Calculated properties

* antifluorite lithium oxide, Ru_Li center, on 1 of 32 sublattice sites: DFT (r2SCAN) (remark: doubtful: two programs disagree under PBEsol) largest spin moment on one atom 2.163 μB
* V2AlF9 (space group P-3m1, no. 164): DFT-PBEsol density of states within about 0.4 eV of the Fermi level 0.431 states/eV per atom, spin polarisation near the Fermi level 100 %, largest spin moment on one atom 1.600 μB
* chalcopyrite copper gallium diselenide, Hf_Ga center, with 12.5% hafnium: hybrid DFT (HSE06) (remark: doubtful: the moment doesn't fit the electron count, so bands are partly filled on this k-mesh) computed widest gap near the Fermi level 1.432 eV, computed gap between filled and empty levels 0.000 eV, net spin moment of the cell 0.751 μB, largest spin moment on one atom 0.407 μB; vs measured: undoped CuGaSe2 (chalcopyrite, I-42d): band gap 1.64 eV (direct)
* ordered W1.5Mo0.5Cr(101) (space group P4/mmm, no. 123), film 8.7 angstroms in thickness: DFT (r2SCAN) work function 4.18 eV
* Ti8In2N4SeS (space group Imm2, no. 44): DFT (r2SCAN) energy of formation -1.43 eV/atom
* Bi5SbS2Te7 (space group Cm, no. 8): MACE-MPA-0+D3(BJ) (machine-learned potential) energy of formation -0.26 eV/atom
* BaPt2GeBi (space group P2_1/m, no. 11): DFT (r2SCAN) density of states within about 0.2 eV of the Fermi level 0.352 states/eV per atom
* TaNbPt4Al10 (space group Cmmm, no. 65): BLYP (remark: doubtful: it includes the strain energy of another functional's geometry) energy of formation -0.58 eV/atom
* IrNiCu2Al4 (space group Cmm2), neutral Ir vacancy, 32-atom cell, from the pure elements: SevenNet-0 (machine-learned potential) defect formation energy 2.27 eV
* Sr2Zn3Ga5 (space group P-4m2, no. 115), Vac_Zn⁰ center (5-fold site), 30-atom supercell, referenced to the pure elements: DFT (LDA) (remark: doubtful: it includes the strain energy of another functional's geometry) defect formation energy 1.44 eV
* In2AlN2P (space group Pm, no. 6): r2SCAN+SOC density of states within about 0.4 eV of the Fermi level 0.047 states/eV per atom
* TaSn3S8 (space group P2/m, no. 10), Se_S center (site 1 of 4), on 1 of 16 sublattice sites: r2SCAN+D3(BJ) lattice constant a 6.421 Å, lattice constant b 3.619 Å, lattice constant c 11.76 Å, mean distance from the doped site to its 3 nearest neighbours 2.673 Å, change in volume per atom 1.151 %
* scandium oxychloride, Br_Cl center in a sheet, on 1 of 8 sublattice sites: DFT-PBEsol substitution energy 0.41 eV
* AlB2P2As(100) (space group C2, no. 5), film 10.3 angstroms in thickness: PET-MAD-S 1.6 (machine-learned potential) surface energy 1.28 J/m2
* Ta5NbMo6 (space group Immm), neutral Nb-on-Ta antisite (site 2 of 3), 24-atom cell: DFT (r2SCAN) mean outward shift of the defect site's first shell of neighbours -0.003 Å, largest shift of a host atom 0.009 Å
* Ba3Sr2Ca (space group Pm): DFT-PBEsol density 3.285 g/cm³, mean distance to the nearest neighbour 4.158 Å, lattice constant a 7.263 Å, lattice constant b 6.894 Å, lattice constant c 7.295 Å, β of the conventional cell 119.8 °
* SnMoO4(110) (space group I4_1md, no. 109), film 4.7 angstroms in thickness: DFT-PBEsol (remark: not the ground state) net moment 0.00 μB/atom
* alpha-Ga2O3 (space group R-3c): DFT-PBEsol computed widest gap near the Fermi level 2.696 eV, computed gap between filled and empty levels 2.696 eV; vs measured: band gap 5.1 eV (α, corundum)
* barium thioaluminate(100) (space group I422, no. 97), film 11.5 angstroms in thickness: hybrid DFT (HSE06) surface energy 0.22 J/m2
* U2Fe2Sn(100) (space group P4/mbm, no. 127), film 10.8 angstroms in thickness: hybrid DFT (HSE06) density of states within about 0.2 eV of the Fermi level 0.715 states/eV per atom
* MnPd5S (space group P4/mmm, no. 123), vanadium-for-Mn substitution, on 1 of 4 sublattice sites: SevenNet-0 (machine-learned potential) substitution energy -0.01 eV
* ScVO3(001) (space group Pnma, no. 62), film 5.0 angstroms in thickness: r2SCAN+rVV10 net moment 0.40 μB/atom
* fcc cobalt, W_Co center, on 1 of 27 sublattice sites: DFT-PBEsol (remark: doubtful) net spin moment of the cell 38.09 μB
* Pd7In, (100) film, about 8 Å thick, with Mg for the outermost In: HISS density of states within about 0.2 eV of the Fermi level 0.567 states/eV per atom
* Ga2AlP2Sb (space group Imm2, no. 44): hybrid DFT (HSE06) volume 23.0 Å³/atom
* Mg2CdZn2Te5 (space group I-4m2, no. 119): r2SCAN+D3(BJ)-ATM+SOC mean electron mass 0.15 m_e
* ScVFe4 (space group F-43m): DFT (r2SCAN) (remark: doubtful) density of states within about 0.4 eV of the Fermi level 0.740 states/eV per atom, spin polarisation near the Fermi level -39.05 %, largest spin moment on one atom 2.658 μB
* Cs2PtI6 (space group Fm-3m), neutral Cs interstitial, 36-atom cell: DFT (r2SCAN) largest shift of a host atom 1.609 Å
* Cs2AuCuSe2 (space group C2/m): r2SCAN+SOC (remark: doubtful: it includes the strain energy of another functional's geometry) energy of formation -0.88 eV/atom
* In2MnZr2S6 (space group C2/m), (010) surface, 16.3 Å film: r2SCAN+rVV10 (remark: not the ground state) electron affinity 4.42 eV
* GdNi3PdIn (space group R3m, no. 160): HISS (remark: doubtful: it includes the strain energy of another functional's geometry) energy of mixing from GdNi4In and GdPd4In in the F-43m structure -122.0 meV/atom
* BaCdS2 (space group Pnma, no. 62): DFT (LDA) volume 25.1 Å³/atom; vs measured: volume 26.38 Å³/atom (diffraction)